Computed values

Formula & Space group & Case & measured & Method & Remark & Result \\
\hline
PbCdSnS3 & P3m1 & +0.75% biaxial strain in the (0001) plane & - & SevenNet-0 (machine-learned potential) & - & strain energy per atom 0.609 meV per atom; mean in-plane stress σ_∥ (positive = tensile) 0.533 GPa \\
scheelite-type YVO₄ & - & - & YVO4 (I41/amd): volume 13.28 Å³/atom (diffraction) & mBEEF & - & average volume per atom 12.0 Å³/atom \\
HfTaNbC₂ (hafnium tantalum niobium carbide) & No. 44 & - & - & r²SCAN & - & average volume per atom 13.8 Å³/atom \\
Hf₃NbC₄ (hafnium niobium carbide) & No. 47 & - & - & r²SCAN & - & θ_D from elastic constants 605.2 K \\
SrLaAl₂Si₂ (strontium lanthanum aluminum silicide) & No. 164 & - & - & PET-OMAD-S (machine-learned potential) & without LO-TO splitting & ω_max(Γ) 417 cm⁻¹ \\
FeSeS & No. 31 & - & - & PBEsol+DMFT & - & largest lasting magnetic moment of any d shell in the paramagnetic regime 0.017 μ_B; maximum instantaneous local moment of a d shell 1.463 μ_B \\
ScAgO₂ (scandium silver oxide) & No. 194 & pressurized to 12 GPa & - & r²SCAN & - & average volume per atom 12.8 Å³/atom \\
Ca₂CuO₃ (calcium copper oxide) & No. 71 & under biaxial strain of +1% in the (100) plane & unstrained Ca2CuO3 (Immm): highest zone-centre phonon 670 cm⁻¹ (powder, FTIR transmission) & r²SCAN & without LO-TO splitting & ω_max(Γ) 623 cm⁻¹ \\
BeAg₂Br₄ (beryllium silver bromide) & No. 121 & - & - & GGA-PBEsol & without LO-TO splitting & ω_max(Γ) 483 cm⁻¹ \\
hexagonal diamond Si & - & [1-100], [0001] shear strain component = +3% & - & modified Tersoff (force field) & - & wavenumber of the lowest-lying optical phonon at the Brillouin zone centre (negative if imaginary) 177.7 cm⁻¹ \\
K₅AuAs₂ (potassium gold arsenide) & No. 166 & - & - & TPSSh & - & calculated E_g 1.38 eV \\
3R-AgGaO₂ & - & pressurized to 10 GPa & - & PBEsol on HSE06 bands + SOC & - & electron mobility (directional average, 300 K) 193.9 cm²/(V s); electron mobility perpendicular to the c axis at 300 K 142.6 cm²/(V s); μ_e,∥c (300 K) 296.4 cm²/(V s); isotropically averaged hole mobility (T = 300 K) 37.84 cm²/(V s); basal-plane hole mobility at 300 K 38.30 cm²/(V s); c-axis μ_p at 300 K 36.92 cm²/(V s) \\
Sc₃GeO & No. 221 & - & - & SCAN & - & electronic DOS in a window of about ±0.2 eV centered on the Fermi energy 0.896 states/eV per atom \\
CuPt-ordered In₂SbAs & - & - & InAs0.50Sb0.50 (alloy, zinc blende, F-43m): band gap 0.11 eV (film, 5 K, magneto-infrared transmission) & HSE & - & calculated E_g 0.00 eV \\
GaNbO₄ (gallium niobium oxide) & No. 82 & - & GaNbO4 (C2): volume 12.59 Å³/atom (diffraction) & HSE & - & average volume per atom 24.8 Å³/atom \\
CsTlZrF₆ (cesium thallium zirconium fluoride) & No. 149 & - & - & rSCAN & - & calculated E_g (direct) 5.620 eV \\
YPdP (yttrium palladium phosphide) & No. 194 & under biaxial strain of +2% in the (0001) plane & - & HSE & without LO-TO splitting & ω_max(Γ) 274 cm⁻¹ \\
HfTi₄MoN₆ (hafnium titanium molybdenum nitride) & No. 123 & - & - & DFT-LDA & - & calculated E_g 0.00 eV \\
beta-GaS & - & [1-100], [0001] shear strain component = +3.6% & unstrained GaS (layered hexagonal, P63/mmc): highest zone-centre phonon 359 cm⁻¹ (Raman spectroscopy) & r2SCAN+D3(BJ) & without LO-TO splitting & ω_max(Γ) 367 cm⁻¹ \\
Sr₂Bi₂O₇ (strontium bismuth oxide) & No. 74 & - & - & r²SCAN & - & calculated E_g 0.79 eV \\
Ti-Ni-Ga compound TiNiGa & No. 189 & under biaxial strain of +1% in the (10-10) plane & unstrained TiNiGa (P-62m): volume 14.08 Å³/atom (diffraction) & GGA-PBEsol & - & average volume per atom 13.6 Å³/atom \\
Heusler TiCo₂Sn & - & - & net moment 0.492 μB/atom (at 5 K, by SQUID magnetometry, on a polycrystal) & r²SCAN & - & net magnetization 0.50 μB/atom \\
MgAg₂GeSe₄ & No. 121 & in the MgAg₂SnSe₄ lattice & - & GGA-PBEsol & - & wavenumber of the lowest-lying optical phonon at the Brillouin zone centre (negative if imaginary) 37.80 cm⁻¹ \\
As₄O₅ & No. 11 & - & - & rVV10 & - & calculated E_g (direct) 1.943 eV \\
LuTi2Ga4 & I4/mmm & - & - & vdW-DF-cx & - & electronic DOS in a window of about ±0.2 eV centered on the Fermi energy 0.801 states/eV per atom \\
TaTiB₄ (tantalum titanium boride) & No. 47 & 1/1 superlattice & - & r²SCAN & - & EPC constant λ 0.326; electronic MFP λ_e (T = 300 K) 15.86 nm \\
Cs₂Li₂SnO₄ (cesium lithium tin oxide) & No. 12 & - & - & SevenNet-l3i5+D3(BJ) (machine-learned potential) & - & Hill-averaged shear modulus G_H 33.15 GPa; polycrystalline Young's modulus (Hill) 85.04 GPa; Voigt-Reuss-Hill Poisson ratio ν_VRH 0.282; longitudinal wave speed c_L in a polycrystal 4.417 km s⁻¹; polycrystalline shear wave velocity 2.432 km s⁻¹; θ_D from elastic constants 325.6 K \\
BaSrAg₂S₂Se & No. 8 & - & - & GGA-PBEsol & doubtful & ε(0) 13.4 \\
Ti3Ni & Pm-3n & - & - & HISS & - & wavenumber of the lowest-lying optical phonon at the Brillouin zone centre (negative if imaginary) -168.6 cm⁻¹ \\
W-Ni compound WNi₄ & No. 87 & - & a = 5.73, c = 3.553 Å (tetragonal b.c., ordered, X-ray diffraction) & r²SCAN & - & theoretical density 12.24 g/cm^3; mean nearest-neighbour (NN) spacing 2.509 Å; lattice parameter a 5.683 Å; c 3.515 Å; Ni–neighbour distance averaged over the 12 closest atoms 2.523 Å \\
BaSrCaB₂O₆ & No. 8 & - & - & HSE & - & calculated E_g 5.63 eV \\
SrCuO2 & Cmcm & - & - & GGA-PBEsol & doubtful & average volume per atom 13.1 Å³/atom \\